First-principles data

Hg2 O12 S3 Zn2 (space group C2/c) by r2SCAN+rVV10 → volume 13.4 Å³/atom
HgBeAl2Te5 (space group P1) by r²SCAN → formation energy -0.45 eV/atom
BaPoO3 (space group R-3c) by r2SCAN+rVV10 → formation energy -2.03 eV/atom
I1 Sb1 Zn2 (space group I4̄2d) by r2SCAN+rVV10 → formation energy -0.24 eV/atom
Ga1 O3 Sb1 (space group Pc) by r²SCAN → electronic permittivity by r2SCAN 4.28
PdPt₂Tl₃ intermetallic (space group Cmmm) by r2SCAN+rVV10 → net magnetic moment 0.00 μB/atom
CuAlCl₄ (cuprous aluminum chloride) (space group Pna2₁) by HSE06 → calculated least direct gap 4.61 eV; vs observed: CuAlCl4 (P-42c): optical gap 4.39 eV (powder, diffuse reflectance)
Ag3 C6 In1 N6 (space group P3̄1m) by r²SCAN → volume 19.6 Å³/atom